[rev-vdW-DF2] Sc2Ge2Te5 (P-3m1), biaxial ε∥ = +1.6%, (0001) plane: atomic volume = 29.1 Å3/atom
[GW (G₀W₀@PBE)] TiSrO3 (Pm-3m), at 20 GPa: calculated energy band gap = 3.56 eV [experiment: TiSrO3 (cubic perovskite, Pm-3m) at ambient pressure: band gap 3.2 eV]
[rVV10] MoAsF (R3m), ε_[1-100] = +1.5%, uniaxial (remark: doubtful): mh* (harmonic average over directions) = 1.882 mₑ
[PBE+U] Fe4Mn3LiO12 (Im-3): E_f = -1.71 eV/atom
[PET-OMAD-S (machine-learned potential)] LiNaAsPN4 (I-4), ε_[001] = -0.75%, uniaxial: atomic volume = 11.0 Å3/atom
[PET-OMat-S (machine-learned potential)] Al5P2As3 (R3m): softest optical mode frequency at q = 0 (negative if unstable) = 54.49 cm⁻¹
[DFT (PBEsol)] Zn3CdS3Se (R3m), ε_[0001] = -1%, uniaxial: average transverse strain = 0.267 %
[GFN1-xTB (tight binding)] W3MoS6Se2 (Cm), ε_[001] = +0.8%, uniaxial: mh* (harmonic average over directions) = 1.243 mₑ
[DFT (r2SCAN)] thortveitite-type V2Cd2O7, biaxial ε∥ = -3.6%, (001) plane: atomic volume = 13.8 Å3/atom [experiment: unstrained V2Cd2O7 (P-1): volume 12.79 Å³/atom (296 K, diffraction)]
[DFT (PBEsol)] monoclinic TaBiBa2O6, biaxial ε∥ = -1%, (001) plane: atomic volume = 15.4 Å3/atom
[DFT (PBE)] Na2SrSnO4 (P-6m2), +1.6% uniaxial strain along [0001], other dimensions held: mean NN distance = 2.198 angstrom, shortest center-to-vertex distance in the Sn coordination polyhedron = 1.961 angstrom, distance from tin to the furthest atom in its first coordination sphere = 1.961 angstrom
[DFT (PBE)] Ba3SeTe2 (P-6m2): E_f = -1.82 eV/atom
[SevenNet-0 (machine-learned potential)] AlIn2NSb2 (Cm) (remark: doubtful: it relaxed to a cell whose proportions differ from the given one's by over 8%): E_f = -0.03 eV/atom
[PBE+D3(BJ)] PtZrAs2Cl2 (P2/m) (remark: doubtful): near-Fermi-level density of states (DOS, window half-width ≈ 0.2 eV) = 0.421 states/eV per atom
[DFT (PBEsol)] In2AsP (P3m1), biaxial ε∥ = +2%, (0001) plane: elastic strain energy = 8.170 meV atom⁻¹, ⟨σ∥⟩ (tension positive) = 2.380 GPa
[DFT (PBEsol)] Sn3SiC4 (P-43m) (remark: without LO-TO splitting): maximum zone-center phonon frequency (no LO-TO splitting) = 691 cm⁻¹
[DFT (r2SCAN)] Bi2NiFeO8 (Imm2): net magnetic moment μ = 0.49 μB per atom
[PBE+D3(BJ)] SnWNb2Se8 (Imm2) (remark: doubtful): near-Fermi-level density of states (DOS, window half-width ≈ 0.4 eV) = 0.582 states/eV per atom
[PET-MAD-S 1.6 (machine-learned potential)] SnWO5 (Pc): Voigt–Reuss–Hill shear modulus = 47.26 GPa, Young's modulus E in the Hill approximation = 121.2 GPa
[DFT (PBEsol)] WMoSe6 (P4mm) (remark: doubtful): near-Fermi-level density of states (DOS, window half-width ≈ 0.2 eV) = 0.322 states/eV per atom
[DFT (PBEsol)] Hf2SSe2Te (P3m1), P3m1 order with 20% unlike pairs: near-Fermi-level density of states (DOS, window half-width ≈ 0.4 eV) = 0.199 states/eV per atom
[PET-OMat-S (machine-learned potential)] GaInPSb (R3m): E_f = -0.20 eV/atom
[DFT (PBE)] GaB3P4 (P-43m): bulk modulus B0 = 131 GPa
[r²SCAN+rVV10] B4N3As (Amm2): atomic volume = 11.0 Å3/atom
[DFT (PBEsol)] tetragonal perovskite NbSrO3 (I4/mcm), keeping the SrRuO3 lattice: near-Fermi-level density of states (DOS, window half-width ≈ 0.2 eV) = 0.218 states/eV per atom
[DFT (PBE)] TiZrSn2O6 (P4mm), at 2 GPa: cell parameter a = 5.574 angstrom, unit-cell parameter c = 4.453 angstrom, D_calc = 5.670 g/cm^3, mean NN distance = 2.005 angstrom, shortest center-to-vertex distance in the O coordination polyhedron = 1.723 angstrom, distance from oxygen to the furthest atom in its first coordination sphere = 2.101 angstrom
[SevenNet-l3i5 (machine-learned potential)] Ga2In2As3Sb (Cm): θD^el = 222.3 K
[DFT (r2SCAN)] ZnMg3O4 (R-3m), ε_[11-20] = +1%, uniaxial: elastic strain energy = 0.848 meV atom⁻¹, stress along the uniaxial loading direction (positive for tension) = 2.855 GPa
[r²SCAN+D3(BJ)] PbBr4 (P-43m): calculated direct gap Eg,dir = 0.790 eV
[PET-MAD-S 1.6 (machine-learned potential)] GaAl2InAs3Sb (P1), 54% unlike-species pairs, P1 ordering: E_f = -0.42 eV/atom
[MACE-MPA-0 (machine-learned potential)] V2SiN2S2 (P-6m2): single-crystal elastic constant C44 = 50.56 GPa, νH = 0.311, polycrystalline P-wave velocity = 7.388 km s⁻¹, aggregate shear-wave velocity VS = 3.866 km s⁻¹, θD^el = 567.1 K
[SevenNet-l3i5 (machine-learned potential)] Mo2W2S7Se (P3m1) (remark: doubtful: it includes the strain energy of another functional's geometry): E_f = -0.81 eV/atom